First-principles data

MS2 gives cesium potassium vanadium bromide (Cs2KVBr6) [Fm-3m] (no spin) (remark: doubtful: the average over energy may be far from the value at the Fermi level itself, and can even change the other way) an electronic density of states near the Fermi level (within about 0.4 eV) of 0.831 states/eV per atom.
vdW-DF3-opt1 gives Au4Ge3SiY4 [Cm] (+2.4% biaxial strain in the (010) plane) an electronic density of states near the Fermi level (within about 0.4 eV) of 0.429 states/eV per atom.
r2SCAN+D3(BJ) gives tin platinum sulfide (Sn2PtS6) [C2/m] a cell volume per atom of 22 Å3/atom.
PBEsol predicts that cubic perovskite Cl3CsMn has a cell volume per atom of 25 Å3/atom. As measured, Cl3CsMn (R3m) has a volume of 28.11 Å³/atom (diffraction).